β-CoAl; RPBE; density of states within about 0.2 eV of the Fermi level: 0.426 states/eV per atom
Mo6PtNi [P4/mmm], on the lattice of Fe6PtNi; GGA-PBEsol; density of states within about 0.2 eV of the Fermi level: 0.966 states/eV per atom
WMo [Ama2], +3.6% biaxial strain in the (010) plane; GGA-PBEsol; density of states within about 0.2 eV of the Fermi level: 0.549 states/eV per atom; energy relative to the unstrained cell: 54.40 meV/atom; mean in-plane stress, positive in tension: 14.82 GPa
Ta₂IrCo₅ [Amm2], -2.4% isotropic strain within the (010) plane; GGA-PBE; density of states within about 0.2 eV of the Fermi level: 0.871 states/eV per atom
Fe₄N [Pm3̄m], FM state; GGA-PBEsol; density of states within about 0.2 eV of the Fermi level: 1.210 states/eV per atom; spin polarisation near the Fermi level: -36.52 %; largest spin moment on one atom: 2.939 μB [measured: Fe4N (Pm-3m): ordered moment = 2 μB (for Fe, face-centre site next to N, approximate)]
FePt₂Ni [Pmmm]; GGA-PBE; density of states within about 0.2 eV of the Fermi level: 1.007 states/eV per atom; mean Fermi velocity: 3.228 10⁵ m/s; spin polarisation near the Fermi level: -43.24 %; largest spin moment on one atom: 3.050 μB
rock-salt LaTe [Fm3̄m]; GGA-PBE; density of states within about 0.2 eV of the Fermi level: 0.735 states/eV per atom; mean Fermi velocity: 6.078 10⁵ m/s
WNi [P4/mmm], -0.8% isotropic strain within the (001) plane; r²SCAN; density of states within about 0.2 eV of the Fermi level: 0.863 states/eV per atom; mean Fermi velocity: 4.376 10⁵ m/s; energy relative to the unstrained cell: 2.262 meV/atom; mean in-plane stress, positive in tension: -3.223 GPa
Pd₃In₄Sn [P4mm]; PBE+D3(BJ) (remark: doubtful); density of states within about 0.2 eV of the Fermi level: 0.395 states/eV per atom
C15 ZrZn2 [Fd-3m]; RPBE; density of states within about 0.2 eV of the Fermi level: 1.270 states/eV per atom
NbSSe [P63mc]; PBE+D3(BJ); density of states within about 0.2 eV of the Fermi level: 0.905 states/eV per atom; shear modulus (Hill average): 22.81 GPa; Young's modulus (Hill average): 59.86 GPa; elastic constant C11: 163.6 GPa; elastic constant C12: 55.30 GPa; elastic constant C13: 10.21 GPa
LiPtAl₂ [Fm3̄m]; LDA; density of states within about 0.2 eV of the Fermi level: 0.240 states/eV per atom; mean Fermi velocity: 10.03 10⁵ m/s
NbPtTe₄ [P2/m], 3 GPa; PBE+D3(BJ); density of states within about 0.2 eV of the Fermi level: 0.639 states/eV per atom
Ag₂Li₃F₅ [I4/mmm], 6 GPa; GGA-PBE (remark: doubtful); density of states within about 0.2 eV of the Fermi level: 0.210 states/eV per atom
Ti3PtSi4 [Pm], -0.8% biaxial strain in the (001) plane; LDA; density of states within about 0.2 eV of the Fermi level: 0.625 states/eV per atom
1T-TiSSe [P3m1]; LDA; density of states within about 0.2 eV of the Fermi level: 0.275 states/eV per atom; mean Fermi velocity: 3.951 10⁵ m/s
Bi2Te3-type In₂Te₃, +2.4% (0001) biaxial strain, out-of-plane dimension fixed; r2SCAN+D3(BJ); density of states within about 0.2 eV of the Fermi level: 0.232 states/eV per atom
Zr₃O [P6₃22], +1.5% isotropic strain within the (101̄0) plane; GGA-PBEsol (remark: doubtful: the average over energy may be far from the value at the Fermi level itself, and can even change the other way); density of states within about 0.2 eV of the Fermi level: 0.738 states/eV per atom
ZrTiSe4 [P2/m], +1% biaxial strain in the (100) plane; r²SCAN (remark: doubtful); density of states within about 0.2 eV of the Fermi level: 0.111 states/eV per atom
Sn₂TiTaO₆ [P4/mmm]; r²SCAN; density of states within about 0.2 eV of the Fermi level: 0.327 states/eV per atom
BaCoSO [Cmcm], +2% biaxial strain in the (100) plane; WC; density of states within about 0.2 eV of the Fermi level: 0.563 states/eV per atom; spin polarisation near the Fermi level: -89.39 %; largest spin moment on one atom: 2.384 μB [measured: BaCoSO (Cmcm): ordered moment = 2.75 μB (for Co, at 3.5 K, by neutron diffraction, on a powder)]
AuCu3-type ScIn3 [Pm-3m]; GGA-PBE; density of states within about 0.2 eV of the Fermi level: 0.524 states/eV per atom; mean Fermi velocity: 5.726 10⁵ m/s; Drude plasma energy (mean over directions): 6.079 eV; resistivity times mean free path, ρλ (mean over directions): 10.75 10⁻¹⁶ Ω m²
WC-type MoN; LDA; density of states within about 0.2 eV of the Fermi level: 0.557 states/eV per atom; mean Fermi velocity: 6.149 10⁵ m/s
SrCaAl₄Si₄ [P2/m]; GGA-PBE (remark: doubtful); density of states within about 0.2 eV of the Fermi level: 0.106 states/eV per atom
Cd5ZnP2BiAs [Amm2], +3% biaxial strain in the (001) plane, other dimensions held; GGA-PBEsol; density of states within about 0.2 eV of the Fermi level: 0.120 states/eV per atom; energy relative to the unstrained cell: 8.991 meV/atom; mean in-plane stress, positive in tension: 2.008 GPa
LaPb₃ [Pm3̄m], at the lattice parameters of LaIn₃; GGA-PBE; density of states within about 0.2 eV of the Fermi level: 0.591 states/eV per atom; shear modulus (Hill average): 28.85 GPa; Young's modulus (Hill average): 76.77 GPa; elastic constant C11: 98.47 GPa; elastic constant C12: 64.03 GPa; elastic constant C44: 40.76 GPa
fcc Ti; r²SCAN; density of states within about 0.2 eV of the Fermi level: 1.575 states/eV per atom; mean Fermi velocity: 3.473 10⁵ m/s; shear modulus (Hill average): 39.35 GPa; Young's modulus (Hill average): 105.8 GPa; elastic constant C11: 137.9 GPa; elastic constant C12: 100.7 GPa [measured: Ti (P63/mmc): shear modulus = 44.8 GPa (polycrystal, annealed); Ti (α, hcp, P63/mmc): Young's modulus = 116 GPa (annealed)]
Co₃Ni₃Cd₂C₂ [P4mm], +1.5% isotropic strain within the (110) plane; LDA; density of states within about 0.2 eV of the Fermi level: 0.752 states/eV per atom; largest spin moment on one atom: 0.006 μB
Ag₃Au [Pm3̄m], at the lattice parameters of Ag₃In; WC; density of states within about 0.2 eV of the Fermi level: 0.277 states/eV per atom
rock-salt HfN [Fm-3m]; LDA+SOC; density of states within about 0.2 eV of the Fermi level: 0.309 states/eV per atom; mean Fermi velocity: 10.55 10⁵ m/s
RhPd [P4/mmm], -3.6% uniaxial strain along [110]; rVV10; density of states within about 0.2 eV of the Fermi level: 1.835 states/eV per atom; mean Fermi velocity: 3.402 10⁵ m/s
Ru₃PtPdNi [Pmm2]; rSCAN; density of states within about 0.2 eV of the Fermi level: 1.413 states/eV per atom